DFT results

According to PET-OMAD-S+D3(BJ) (machine-learned potential), Ca₂GeI₆ (No. 166) has a lowest zone-centre optic mode frequency (negative when imaginary) of 18.75 1/cm.
According to TM, V₂LuYSe₈ (No. 82) (+1.5% biaxial (001) strain at constant perpendicular cell length) has an elastic strain energy of 5.238 meV/atom and an average in-plane normal stress (+ tensile, − compressive) of 2.255 GPa.
At the DD-RSH-CAM level, BeO (No. 87) shows a theoretical smallest direct gap of 10.81 eV. Measurements on BeO (wurtzite, P63mc) find a band gap of 10.6 eV.
At the HSE06 hybrid DFT level, BaZnO2 (R-3m) shows a theoretical VBM–CBM gap of 3.86 eV.
At the r2SCAN meta-GGA level, WSr₂BaO₆ (No. 12) shows a mean clamped-ion dielectric constant of 4.011 and an isotropically averaged refractive index n(λ → ∞) of 2.003.
According to optB88-vdW, Cs3TaS2Se2 (Fmm2) (+2% biaxial strain in the (001) plane) has a theoretical VBM–CBM gap of 2.51 eV.
At the r²SCAN+D3(BJ)-ATM level, Ag₃Zr₂ (No. 139) shows an electronic density of states near the Fermi level (within about 0.2 eV) of 0.980 states/eV per atom.
According to evGW@r²SCAN, OsTeSe (No. 31) has a theoretical VBM–CBM gap of 0.77 eV.